DFT results

formula & space group & system & method & remark & result & observed \\
\hline
Co$_{21}$Mn$_{2}$B$_{6}$ & No. 225 & biaxially strained by -0.75% in the (001) plane & PBEsol+DMFT & - & largest paramagnetic-state d-shell local moment at long times 2.919 μB; maximum instantaneous local moment of a d shell 3.273 μB & - \\
luzonite Cu$_{3}$AsS$_{4}$ & - & biaxially strained by -2.4% in the (100) plane & r²SCAN & - & average volume per atom 17.7 Å3/atom & unstrained Cu3AsS4 (Pmn21): volume 18.46 Å³/atom (diffraction) \\
Ti4SnS10 & C2/m & +1.2% biaxial strain in the (001) plane & PET-MAD-S 1.6+D3(BJ) (machine-learned potential) & - & average volume per atom 20.2 Å3/atom & - \\
Al$_{5}$GaAs$_{6}$ & No. 25 & biaxially strained by -1.2% in the (001) plane & GGA-PBEsol & without LO-TO splitting & highest-frequency Γ mode without LO–TO splitting 385 cm⁻¹ & - \\
Hf3Ru4Zn & R-3m & - & r²SCAN & - & average volume per atom 15.9 Å3/atom & - \\
InZr$_{6}$Si & No. 187 & - & mTASK & - & calculated bandgap 0.00 eV & - \\
CrHgO2 & R-3m & spins parallel & GGA-PBEsol & - & average volume per atom 13.2 Å3/atom & - \\
CoIr$_{2}$Nb & No. 123 & - & PET-OMat-S (machine-learned potential) & - & bulk modulus B$_{0}$ 267 GPa & - \\
Sr2Ca2Sb2S & I4/mmm & - & HSE06 & - & average volume per atom 33.0 Å3/atom & - \\
Fe4Ni8In3Ga & Pm-3m & - & PBEsol+DMFT & - & largest paramagnetic-state d-shell local moment at long times 2.599 μB; maximum instantaneous local moment of a d shell 2.762 μB & - \\
CsGeN & No. 129 & - & PET-MAD-S 1.6+D3(BJ) (machine-learned potential) & - & bulk modulus B$_{0}$ 11 GPa & - \\
MoNb$_{2}$O$_{6}$ & No. 162 & P$\bar{3}$1m chemical order, 33% hetero-pairs & GGA-PBEsol & - & average volume per atom 11.2 Å3/atom & - \\
BiY$_{2}$Te & No. 74 & - & GGA-PBEsol & - & E$_{form}$ -1.19 eV per atom & - \\
cubic perovskite strontium stannate & - & +3% biaxial strain parallel to (111), zero out-of-plane strain & HSE06 & doubtful: two programs disagree under PBEsol & calculated bandgap 2.30 eV & unstrained SrSnO3 (perovskite, Pnma): optical gap 4.06 eV \\
Bi$_{2}$PrZn$_{3}$ & No. 164 & biaxially strained by +2.4% in the (0001) plane & SOGGA & - & magnetization M 0.42 Bohr magnetons per atom & - \\
Cu$_{2}$TeBr$_{6}$ & No. 148 & - & MACE-MPA-0+D3(BJ) (machine-learned potential) & - & average volume per atom 28.1 Å3/atom & - \\